Computed values

With PBE+D4, we obtain for zinc-blende HgSe [F-43m] a ΔH_f of -0.16 eV per atom. As measured, it has a formation enthalpy of -10.4 kcal/mol (298 K).
Calculations on Ru3Ag [P4/mmm, #123] with MACE-MPA-0 (machine-learned potential) yield a ΔH_f of 0.36 eV per atom.
With PBEsol, we obtain for Cd2SnSSe2 [I4mm, #107] a ΔH_f of -0.46 eV per atom.
With r2SCAN, we obtain for Ti2NbCN2 [I4mm, #107] a ΔH_f of -1.44 eV per atom.
Calculations on HfTaN2 [P-3m1, #164] with PBEsol yield a ΔH_f of -1.26 eV per atom.
Calculations on sulvanite-type Cu3TaTe4 with PET-OMAD-S (machine-learned potential) yield a ΔH_f of -0.20 eV per atom.
Calculations on CoNiSi2 [P4/mmm] with PET-OMat-S (machine-learned potential) yield a ΔH_f of -0.35 eV per atom.
With PBEsol, we obtain for YTaO4 [I4_1/amd, #141] a ΔH_f of -3.22 eV per atom. When YTaO4 (M' monoclinic, P2/c) is measured, the formation enthalpy is -2067 kJ/mol, or -3.571 eV/atom (powder, 298 K, oxide melt solution calorimetry with literature oxide enthalpies).
Calculations on Cu3Ga2 [R-3m, #166] with PBEsol yield a ΔH_f of -0.02 eV per atom.
Calculations on NaNSiO [R3m, #160] with LDA yield a ΔH_f of -0.89 eV per atom.
With PET-OMAD-S (machine-learned potential), we obtain for LiZn3 [P6_3/mmc, #194] a ΔH_f of -0.17 eV per atom.
Calculations on HfRuTi2N4 [P4mm] with SevenNet-0 (machine-learned potential) (remark: doubtful: it relaxed to a cell whose proportions differ from the given one's by over 8%) yield a ΔH_f of -1.19 eV per atom.
With PET-OMat-S (machine-learned potential), we obtain for C15 HfZn2 [Fd-3m, #227] a ΔH_f of -0.22 eV per atom.
With PET-MAD-S 1.6 (machine-learned potential), we obtain for B32 LiZn a ΔH_f of -0.22 eV per atom.
Calculations on Hf2ZrC3 [I4/mmm, #139] with PBEsol yield a ΔH_f of -1.00 eV per atom.
With LDA, we obtain for InBP2 [R3m, #160] a ΔH_f of 0.13 eV per atom.